formula & symmetry & system & theory & remark & result & observed \\
\hline
WC-type NbN & P-6m2 & (11-20) surface, 8.8 Å film & DFT (r2SCAN) & doubtful: it includes the strain energy of another functional's geometry & surface energy 3.21 J/m² & - \\
sanmartinite (zinc tungstate) & - & - & DFT (r2SCAN) & - & volume 11.0 Å3/atom & volume 11.07 Å³/atom (293 K, diffraction) \\
Ni2GaAs & Pmn21 & (100) surface, 10.4 Å film & DFT-LDA & - & work function φ 4.95 eV & - \\
La2ThIr3Cd3 & Amm2 & - & DFT (r2SCAN) & - & volumetric mass density 11.49 g/cm^3; average nearest-neighbor distance ⟨d$_{NN}$⟩ 2.891 Å; unit-cell edge length a 4.080 Å; unit-cell edge length b 13.05 Å; length of lattice vector c 7.725 Å; average bond length from Th to its 11 closest atoms 3.220 Å & - \\
orthorhombic FeTeSe & Pmn2$_1$ & - & AM05 & doubtful: it includes the strain energy of another functional's geometry & formation energy -0.27 eV per atom & - \\
HgZnSeTe & R3m & - & DFT-LDA & - & volume 27.2 Å3/atom & - \\
rutile CrO2 & P42/mnm & (001) surface, 7.2 Å film & DFT-LDA & - & calculated energy gap 0.00 eV & - \\
trigonal TaW$_3$S$_6$Te$_2$ & P3m1 & - & r2SCAN+D3(BJ) & - & unit-cell edge length a 3.271 Å; length of lattice vector c 25.74 Å & - \\
beta-mercury sulfide & F$\bar{4}$3m & - & Stillinger-Weber (force field) & - & volume 25.1 Å3/atom & volume 25.05 Å³/atom (diffraction) \\
B20 CoSi & P213 & (001) surface, 6.6 Å film & DFT (PBE) & - & work function φ 4.55 eV & CoSi (P213): work function 4.87 eV (polycrystal) \\
rhombohedral ordered AlP$_{0.2}$As$_{0.8}$ & R3m & neutral arsenic on the aluminum site ($\mathrm{As_{Al}}$) (site 2 of 5), simulation box of 40 atoms & DFT (PBEsol) & - & calculated highest occupied to lowest unoccupied eigenvalue gap 0.000 eV & - \\
hcp sodium(0001) & - & slab thickness = 9.3 Å & RPBE & - & work function φ 2.85 eV & Na (Im-3m): work function 2.75 eV (very pure sample) \\
Mo4S3Se5 & Pm & - & rev-vdW-DF2 & - & hole effective mass m$_h$* harmonically averaged over directions 0.942 m_0 & - \\
monoclinic TiV$_3$O$_8$ & Cm & neutral vacancy on the vanadium sublattice ($\mathrm{v_{V}}$) (11-fold site), simulation box of 36 atoms & DFT (r2SCAN) & - & N(E) within ~0.4 eV of E$_F$ 0.198 states/eV per atom; spin polarization near E$_F$ 87.58 %; total spin magnetic moment of the cell 4 μ_B; largest local spin magnetic moment μ$_{spin}$ 0.998 μ_B & - \\
InSb$_3$Te$_6$ & - & neutral tellurium on the antimony site ($\mathrm{Te_{Sb}}$) (site 1 of 3) in a sheet, simulation box of 20 atoms & DFT (r2SCAN) & doubtful & work function φ 4.38 eV & - \\
graphite (carbon) & P6$_3$/mmc & free-standing 2D crystal, 1L & MS2 & doubtful & work function φ 4.05 eV & C (graphene, P63/mmc): work function 4.39 eV (monolayer, threshold X-PEEM) \\